When Cl2 Cr1 (Pnn2, #34) is calculated with LDA, the net magnetic moment μ is 0.00 μB per atom.
When C2 Ge1 Si4 Sn1 (Pm, #6) (Pm order with 57% unlike pairs) is calculated with PBEsol, the cell length a is 5.966 Å, the lattice parameter b is 3.478 Å, the unit-cell parameter c is 6.308 Å, the crystal density is 4.158 g/cm^3 and the average nearest-neighbour interatomic distance is 2.080 Å.
We ran PBE+D3(BJ) on Sn1 Te4 Ti1 (P2/m, #10) and found that its DOS within ~0.2 eV of E_F is 0.523 states/eV per atom, its isotropic shear modulus μ (Hill approximation) is 15.71 GPa and its VRH Young's modulus is 41.36 GPa.
We ran PBEsol on Al1 In2 P3 (P3m1, #156) and found that its bulk modulus B is 72 GPa.
When rock-salt TiN (Fm-3m) is calculated with PBE+D2 (remark: without LO-TO splitting), the highest phonon wavenumber at q = 0 (without LO–TO splitting) is 508 cm^-1.
When Mo1 Se2 Te6 W3 (Pm, #6) is calculated with rev-vdW-DF2, the DOS within ~0.4 eV of E_F is 0.267 states/eV per atom.
We ran WC on TaWNi6 (P-6m2) and found that its DOS within ~0.2 eV of E_F is 0.591 states/eV per atom.
When K4 P2 Zn1 (R-3m, #166) is calculated with PBEsol, the theoretical band gap is 0.99 eV.
When Ge1 P8 Si4 Sn1 (Pm, #6) is calculated with PBE, the cell volume per atom is 21.9 A^3/atom.
We ran r2SCAN on Cu6 Sn5 (C2/c, #15) (-3% biaxial strain in the (001) plane) and found that its maximum distance from Cu to its first-shell neighbors is 2.885 Å and its strain component in the direction normal to (001) is 3.202 %.
We ran r2SCAN on B1 Ni3 (Pnma, #62) and found that its cell volume per atom is 9.2 A^3/atom. Experimentally, it has a volume of 9.48 Å³/atom (293 K, diffraction).
When Mg3FeNi8O16 (R3m) is calculated with PBE+U, the cell length a is 5.912 Å and the unit-cell parameter c is 28.96 Å.
We ran PBEsol on F6 Ge1 K2 (P-3m1, #164) (+0.75% uniaxial strain along [0001]) and found that its static ε_r is 7.7.
We ran PBE on Sn5Ge3 (P-43m) (+2.4% biaxial strain in the (001) plane, other dimensions held) and found that its DOS within ~0.2 eV of E_F is 0.099 states/eV per atom, its strain energy is 10.27 meV per atom and its mean biaxial stress (tension positive) is 1.997 GPa.
We ran PBE+D3(BJ) on WSSe (P3m1) and found that its cell volume per atom is 18.6 A^3/atom.
When Au2 Ca1 Si2 (I4/mmm, #139) (at 6 GPa) is calculated with PET-MAD-S 1.6 (machine-learned potential), the cell volume per atom is 17.9 A^3/atom. Measurements on Au2 Ca1 Si2 (I4/mmm) at ambient pressure find a volume of 18.70 Å³/atom (diffraction).
We ran r2SCAN on hexagonal MoSi₂ (+2% biaxial strain in the (0001) plane) and found that its min. optical phonon freq. at Γ (imag. as negative) is 196.0 cm^-1.
We ran PBE+D3(BJ) on Bi1 S1 Sb1 Te2 (R3m, #160) and found that its cell length a is 4.193 Å, its unit-cell parameter c is 29.16 Å, its crystal density is 6.934 g/cm^3 and its average nearest-neighbour interatomic distance is 2.964 Å.
We ran PBEsol on Al2 In1 N5 Sc2 (R-3m, #166) (+3% biaxial strain in the (0001) plane) and found that its electron effective mass m* is 0.43 mₑ.
When Bi4 Cl1 O4 P1 (C2/m, #12) is calculated with SevenNet-l3i5 (machine-learned potential), the formation energy per atom is -0.93 eV/atom.
When Mo4SSe6Te (Pm) (+4.5% uniaxial strain along [010], other dimensions held) is calculated with PBE+D3(BJ), the average nearest-neighbour interatomic distance is 2.512 Å, the minimum first-shell coordination distance d_min of S is 2.396 Å and the maximum distance from S to its first-shell neighbors is 2.440 Å.
When In4TeSe2S (P3m1) (P3m1 order with 25% unlike pairs) is calculated with PET-OMat-S+D3(BJ) (machine-learned potential), the relative energy vs. the P3m1 ordering with 0% heteroatomic pairs is -0.100 meV per atom.
We ran PBEsol on L21 Co₂MnSi (+2.25% shear strain between [110] and [001]) and found that its DOS within ~0.2 eV of E_F is 0.300 states/eV per atom, its mean Fermi speed is 5.181 10⁵ m/s, its spin polarisation of the electronic states near the Fermi level is 96.89 %, its largest atomic spin magnetic moment is 2.932 μ_B, its strain energy is 2.694 meV per atom and its shear stress is 3.591 GPa. Experimentally, unstrained Co2MnSi (Heusler, Fm-3m) has an ordered moment of 3.57 μB (for Mn).
We ran SCAN on VSnS4 (Cmmm) and found that its theoretical band gap is 0.00 eV.
We ran PBEsol on Ca1 Ga1 Li3 Te4 (P-43m, #215) (remark: doubtful) and found that its hole effective mass (harmonic mean over directions) is 0.787 mₑ.
We ran LDA on Cd1 Hg1 S1 Te1 (R3m, #160) and found that its crystal density is 6.819 g/cm^3, its average nearest-neighbour interatomic distance is 2.577 Å, its cell length a is 4.331 Å, its unit-cell parameter c is 21.26 Å and its Cd-site bond distance averaged over the first neighbor shell is 2.486 Å.
When C2 Ge1 Sn3 (I-4m2, #119) is calculated with PET-OMat-S (machine-learned potential), the bulk modulus B is 77 GPa.
We ran GW (G₀W₀@LDA) on Al1 As2 Ga2 P1 (P3m1, #156) and found that its theoretical band gap is 1.16 eV.
When Ba2 O9 Sn1 Sr1 Zr2 (P3m1, #156) is calculated with PBE0@PBE, the theoretical lowest direct bandgap is 6.725 eV.
We ran PBE+D3(BJ) on Hf2 S3 Se1 (P3m1, #156) (at 2 GPa) and found that its cell length a is 3.599 Å, its unit-cell parameter c is 11.33 Å, its crystal density is 6.953 g/cm^3, its average nearest-neighbour interatomic distance is 2.550 Å, its minimum first-shell coordination distance d_min of S is 2.522 Å and its maximum distance from S to its first-shell neighbors is 2.536 Å.
When As1 H1 Se3 (R-3, #148) (on the lattice of HAsS3) is calculated with PBE+D3(BJ), the average nearest-neighbour interatomic distance is 2.022 Å and the Se-site bond distance averaged over the first neighbor shell is 1.899 Å.
We ran EAM (force field) on Co3Ag (Pmmm) (remark: without LO-TO splitting) and found that its highest phonon wavenumber at q = 0 (without LO–TO splitting) is 277 cm^-1.